Computed values

Experiment gives unstrained LiNbO3 (R3c) a volume of 10.62 Å³/atom (diffraction). PBEsol predicts that LiNbO3 [P21/c] (-3% uniaxial strain along [010]) has a volume of 12 Å³/atom.

PBE gives BaCaMn2O6 [P-6m2] (remark: not the ground state) a volume of 13 Å³/atom.

GFN1-xTB (tight binding) predicts that B3N4Sc [Pmm2, #25] (at 1.5 GPa) has a volume of 9 Å³/atom.

In the lab, Mn2TiO4 (Fd-3m) shows a volume of 11.67 Å³/atom (diffraction). PBEsol gives spinel manganese orthotitanate [Fd-3m, #227] (remark: not the ground state) a volume of 11 Å³/atom.

In the lab, TiO2 (P42/mnm) shows a volume of 10.38 Å³/atom (diffraction). PET-OMat-S+D3(BJ) (machine-learned potential) gives fluorite titanium dioxide a volume of 9 Å³/atom.

In experiments on TaN (P6/mmm), the volume is 11.31 Å³/atom (diffraction). PBE gives zinc-blende tantalum nitride a volume of 13 Å³/atom.

PET-OMat-S+D3(BJ) (machine-learned potential) predicts that ordered In0.5Ga0.5Se [R3m, #160] has a volume of 27 Å³/atom.

MACE-MPA-0 (machine-learned potential) gives Li8O6Ti [P63cm, #185] a volume of 10 Å³/atom.

Experiment gives Rb2S (Fm-3m) a volume of 37.31 Å³/atom (diffraction). PBEsol gives cubic rubidium sulfide a volume of 38 Å³/atom.

Experimentally, unstrained ZrO2 (P42/nmc) has a volume of 11.13 Å³/atom (diffraction). PBE gives tetragonal zirconia (-2.4% biaxial strain in the (110) plane) a volume of 11 Å³/atom.

PBE+D3(BJ) gives Se4SnTa [P-3m1, #164] (-3% biaxial strain in the (0001) plane) a volume of 22 Å³/atom.

SevenNet-0 (machine-learned potential) predicts that Hf5AlSiC3 [R3m] (+1% biaxial strain in the (0001) plane) has a volume of 16 Å³/atom.

When OsTi (Pm-3m) is measured, the volume is 14.61 Å³/atom (diffraction). PBEsol predicts that B2 OsTi has a volume of 14 Å³/atom.

Measurements on ZrSiTe (P4/nmm) find a volume of 21.66 Å³/atom (295 K, diffraction). rev-vdW-DF2 gives zirconium silicon telluride [P4/nmm, #129] a volume of 22 Å³/atom.

PBE gives CoLa2NiSe6 [R-3, #148] a volume of 22 Å³/atom.

PBE+D3(BJ) predicts that ordered SnS1.25Se0.75 [P3m1, #156] (-1.5% biaxial strain in the (0001) plane) has a volume of 23 Å³/atom.

Experiment gives unstrained MgSiO3 (Pbca) a volume of 10.42 Å³/atom (diffraction). PBE gives magnesium metasilicate [R3c, #161] (+3% uniaxial strain along [0001]) a volume of 9 Å³/atom.

PBEsol predicts that ordered In0.75Al0.25Sb [P3m1, #156] has a volume of 33 Å³/atom.

Experiment gives CrN (Fm-3m) a volume of 8.92 Å³/atom (diffraction). PET-OMat-S (machine-learned potential) gives rock-salt CrN [Fm-3m] (remark: not the ground state) a volume of 9 Å³/atom.

Measurements on unstrained GaBO3 (R-3c) find a volume of 8.53 Å³/atom (100 K, diffraction). r²SCAN gives calcite-type gallium borate (-1.2% biaxial strain in the (0001) plane) a volume of 8 Å³/atom.

PET-OMat-S (machine-learned potential) gives ordered CdSe0.4Te0.6 [R3m, #160] a volume of 34 Å³/atom.

In experiments on Ga2S3 (Cc), the volume is 21.34 Å³/atom (294 K, diffraction). PBEsol predicts that monoclinic Ga2S3 [Cc] has a volume of 21 Å³/atom.

PBEsol gives Li5HfNAs2 [P4/mmm] a volume of 15 Å³/atom.

PET-OMat-S (machine-learned potential) predicts that C3NbTa2 [P-62m, #189] (at 10 GPa) has a volume of 11 Å³/atom.

PBE predicts that CaPbTe2 [P4/mmm] has a volume of 34 Å³/atom.

As measured, unstrained SrSi2 (I41/amd) has a volume of 22.63 Å³/atom (diffraction). PBE gives alpha-ThSi2-type strontium disilicide (-3% biaxial strain in the (110) plane) a volume of 22 Å³/atom.

PET-OMAD-S+D3(BJ) (machine-learned potential) predicts that ordered MoS0.75Se1.25 [Pm, #6] (-1% uniaxial strain along [100]) has a volume of 18 Å³/atom.

PBE+D3(BJ) gives Mo3SnS8 [P-6m2] a volume of 18 Å³/atom.

LDA predicts that FeO2Zn [P-6m2, #187] (remark: not the ground state) has a volume of 11 Å³/atom.

Experiment gives Tl (P63/mmc) a volume of 28.57 Å³/atom (297 K, diffraction). PBE gives Tl [P63/mmc] a volume of 32 Å³/atom.

GFN1-xTB (tight binding) predicts that In5AlP6 [P-4m2] (at 6 GPa) has a volume of 24 Å³/atom.

PBEsol predicts that TiPtSi2 [P21/m] has a volume of 15 Å³/atom.